* B$_{2}$GaInO$_{6}$ [R$\bar{3}$, #148]: HSE06 computed band gap 5.4 eV
* NdLu<sub>2</sub>Ni<sub>9</sub> [R-3m]: r2SCAN (remark: 4f levels left out) computed band gap 0.0 eV
* IrS$_{2}$ [Pnma, #62]: HSE06 computed band gap 1.1 eV [experimental value: optical gap 0.9 eV (300 K, direct)]
* Ag2BeSiSe4 [I-4]: TASK computed band gap 2.7 eV
* Ba$_{7}$CaGa$_{32}$O$_{56}$ [C2, #5]: r2SCAN computed band gap 3.1 eV
* Mg$_{2}$S$_{3}$Zn [Cc, #9]: HSE06 computed band gap 4.1 eV
* AsAuGe [C2, #5]: G0W0 with spin-orbit coupling computed band gap 0.5 eV
* double perovskite CaMoO$_{6}$Sr$_{2}$: HSE06 computed band gap 3.9 eV [experimental value: band gap 2.7 eV (powder, diffuse reflectance)]
* CaCu$_{7}$N$_{16}$P$_{8}$ [I$\bar{4}$, #82]: B3LYP computed band gap 0.0 eV
* BaO$_{6}$Sb$_{2}$ [P$\bar{3}$1m, #162]: HSE06 computed band gap 4.9 eV
* Ca$_{4}$IrO$_{32}$V$_{8}$Zr$_{3}$ [C2, #5]: r2SCAN computed band gap 0.7 eV
* CeCuGeH [P$\bar{3}$m1, #164]: HSE06 computed band gap 0.0 eV
* CdMoN2 [P63mc]: HSE06 computed band gap 0.0 eV
* As$_{2}$Mn$_{2}$Sr [I4/mmm, #139]: HSE06 computed band gap 1.0 eV
* Mg3Al2Ge3O12 [Ia-3d]: HSE06 computed band gap 5.5 eV
* BaAlH5 [Pmn21]: HSE06 computed band gap 4.1 eV
* F$_{3}$TlZn [Pm$\bar{3}$m, #221]: HSE06 computed band gap 5.1 eV
* NbO$_{8}$Rb$_{3}$ [I$\bar{4}$2m, #121]: HSE06 computed band gap 4.6 eV
* GeHf$_{3}$O$_{8}$ [I$\bar{4}$2m, #121], start: r²SCAN: GW (G0W0 from r2SCAN) computed band gap 6.9 eV
* Al$_{2}$CaS$_{2}$Se$_{2}$ [Fddd, #70]: HSE06 computed band gap 4.1 eV
* Cd$_{2}$In$_{2}$S$_{5}$ [R3m, #160], start: r²SCAN: GW (G0W0 from r2SCAN) computed band gap 1.4 eV
* CsK2Cu3As2 [R-3m]: r2SCAN computed band gap 1.3 eV
* Mg$_{3}$Se$_{2}$Te [P$\bar{3}$m1, #164]: HSE06 computed band gap 1.2 eV
* SiTe8S7O32 [P1]: HSE06 computed band gap 4.2 eV
* alpha-Ge$_{2}$Hg$_{3}$K$_{2}$S$_{8}$: r2SCAN computed band gap 1.9 eV [experimental value: band gap 2.64 eV (α, orthorhombic)]
* N$_{3}$Na$_{3}$Tc [P2$_{1}$/c, #14]: an optimally tuned hybrid with spin-orbit coupling computed band gap 3.1 eV
* Zn2AlO2N [Cmc21]: DD-RSH-CAM with spin-orbit coupling computed band gap 4.2 eV
* HfSnO4 [P2/c]: HSE06 computed band gap 5.3 eV
* Ba$_{3}$P$_{14}$ [P2$_{1}$/c, #14]: HSE06 computed band gap 2.4 eV
* Al$_{4}$Ca$_{12}$Fe$_{4}$GeO$_{48}$Si$_{4}$Zr$_{7}$ [P1, #1]: r2SCAN+U computed band gap 3.2 eV
* Cd$_{3}$Hg$_{2}$S$_{4}$Se [I$\bar{4}$m2, #119]: HSEsol computed band gap 0.9 eV
* NiPt$_{8}$ [I4/mmm, #139]: r2SCAN computed band gap 0.0 eV